compound, space group, case, theory, result, observed
tetragonal Be5Cu5Pd2, P4/nmm, -, PBEsol, calculated band gap 0.00 eV, -
orthorhombic BiBa2Sb2, Immm, -, r2SCAN+rVV10, shear modulus μ 19 GPa; Young's modulus 50 GPa, -
tetragonal Bi2SnIn, P-4m2, -, optB88-vdW, atomic volume 31.7 A^3/atom, -
monoclinic Al4La2Sr6O15, Cc, -, HSE06, magnetic moment per atom 0.00 μ_B/atom, -
orthorhombic GaHg2MgCuTe5, C222_1, -, r2SCAN+rVV10, ρ_calc 6.38 g/cc; decomposition energy ΔE_d (compound minus competing phases) 23 meV atom⁻¹; cohesion energy 2.67 eV/atom, -
alpha-GeSe, Pnma, -, "r2SCAN+rVV10, harmonic", "lowest Γ-point optical phonon frequency (r2SCAN, negative if imaginary) 35 cm-1; r2SCAN maximum zone-center phonon frequency without the nonanalytic correction 235 cm-1; r2SCAN minimum phonon frequency ω_min over cell-doubling modes (< 0 if imaginary) 24 cm-1; phonon ω_min (r2SCAN, negative if imaginary, else 0) 0 cm-1; highest phonon frequency calculated with r2SCAN 237 cm-1; average phonon frequency (r2SCAN) 134 cm-1", "GeSe (gamma, hexagonal layered, P63mc): highest zone-centre phonon 269 cm⁻¹ (Raman spectroscopy)"
trigonal PtLiTe2, P-3m1, -, "r2SCAN+rVV10, from the optical spectrum", free-carrier plasma frequency ω_p 4.75 eV, -
MnCo7, Fm-3m, -, r2SCAN, heat of formation 0.00 eV/atom, -
L21 AlPd2Sc, -, -, r2SCAN, K_0 143 GPa, -
monoclinic Mo2P4O15, P2_1, -, r2SCAN+DMFT at 600 K with no U on the anions, E(α = 5 μm⁻¹) in DMFT (insulator) 4.0 eV; solar absorptance α_s of a 200 nm thick film (DMFT) 10 %; absorption coefficient at a wavelength of 633 nm from dynamical mean-field theory 1.0 per μm; reflectivity at 633 nm (DMFT) 8 %, -
Th3P4-type trizirconium tetranitride, -, -, r2SCAN, heat of formation -1.75 eV/atom, -
rhombohedral Pt3Sr3As2, R-3m, -, HSE06, calculated band gap 0.00 eV, -
MgIr2O4, Fd-3m, -, "r2SCAN, quasi-harmonic to first order", "mean linear thermal expansion coefficient at 300 K from r2SCAN 4.3 ×10⁻⁶ K⁻¹; average linear thermal expansion coefficient from 300 to 1000 K calculated with r2SCAN 5.6 ×10⁻⁶ K⁻¹; Grüneisen γ (300 K, r²SCAN) 0.86; thermal pressure coefficient αK_T at 300 K calculated with r²SCAN 2.30 MPa/K", -
monoclinic IrFe2H6, P2_1/c, -, r2SCAN, atomic volume 7.7 A^3/atom, -
monoclinic GaHg2Cl5, P2/c, -, r2SCAN+rVV10, mean refractive index change per unit pressure 96.58 10⁻³ per GPa; stress-optical constant C_max 68.3 per TPa; maximum acousto-optic figure of merit M_2 for longitudinal waves 193.20 10⁻¹⁵ s³/kg; largest Brillouin scattering figure of merit n⁷p²/ρv 1366 10⁻⁹ m² s/kg, -
tetragonal AuZnAgSiTe4, I-4, "temperature: 600, bands: hse06, carriers: holes, doping: 19", "AMSET without the carriers' screening of phonons (r2SCAN's bands fitted to HSE06's, with spin-orbit coupling)", hole mobility at 600 K (AMSET) 49 cm² V⁻¹ s⁻¹; second-best-axis μ_p at 600 K computed with AMSET 44 cm² V⁻¹ s⁻¹; POP share of the total hole scattering rate at 600 K (pure crystal) 93 %; polar optical phonon scattering rate of holes in the pure crystal at 600 K 72.9 per ps; hole drift mobility μ computed using AMSET at a carrier density of 10¹⁹ cm⁻³ and 600 K 40 cm² V⁻¹ s⁻¹; p-type conductivity at p = 10¹⁹ cm⁻³ and 600 K (AMSET) 65 S/cm, -
KBiCl4, P-1, -, r2SCAN+rVV10, ρ_calc 3.84 g/cc; decomposition energy ΔE_d (compound minus competing phases) 17 meV atom⁻¹; cohesion energy 3.05 eV/atom, -
orthorhombic iron(III) arsenate, Cmmm, -, "HSE06, on the structure from r2SCAN+U, of the electrons alone, at long wavelengths", refractive index anisotropy (Δn) 0.199; refractive index 2.197, -
orthorhombic GaGe2, Pmma, -, r2SCAN, atomic volume 21.5 A^3/atom, -
CaAlO(BO3), Ccc2, -, HSE06, calculated min. direct gap 6.59 eV, -
trigonal Mo3Ag2Te6, P-31m, -, "Meep, on r2SCAN+rVV10", wire grid polarizer contrast ratio at 365 nm 41.2 dB; 365 nm transmittance as a wire-grid polarizer 61 %, -
monoclinic BeK2GeS4, C2, -, HSE06, calculated band gap 3.85 eV, -
hexagonal Sn2Ta, P6_222, -, r2SCAN, K_0 127 GPa, -
monoclinic AcPSe3, P2_1/m, -, r2SCANh, calculated band gap 2.01 eV, -
rhombohedral Sn4Ba7Sb3O21, R-3m, -, r2SCAN+rVV10, "lowest plasma energy ħω_p over all polarisations 2.26 eV; plasma frequency anisotropy ω_p,mid/ω_p,max along the principal axes 1; solar-weighted absorptance of a planar surface 63 %; light transmittance τ_v of a layer of thickness 10 nm under daylight illumination 94 %; negative of the ratio of the real to the imaginary part of the permittivity at 633 nm 0.00; reflectance R at λ = 633 nm 5 %", -
orthorhombic TiGdO3, -, -, r2SCAN+U, atomic volume 11.9 A^3/atom, -
tetragonal CdSb2, I4_122, "temperature: 600, bands: hse06, doping: 19", "Boltzmann transport in two models of scattering (r2SCAN's bands fitted to HSE06's, with spin-orbit coupling)", two-signed thermopower at 600 K -32 uV/K, -
Ba3Pb4Zr2O7S4, I4/mmm, -, r2SCAN, magnetic moment per atom 0.00 μ_B/atom, -
tetragonal Zn3Ca2Ba2As3F5, P4/nmm, -, r2SCAN, magnetic moment per atom 0.00 μ_B/atom, -
BiIrSe, P213, (210) surface, r2SCAN, surface energy 0.97 J m-2, -
Ca2Sb2O7, Imma, -, HSE06, heat of formation -2.18 eV/atom, -
CdIn2GeN4, I-4, -, r2SCAN, shear modulus μ 63 GPa; Young's modulus 166 GPa, -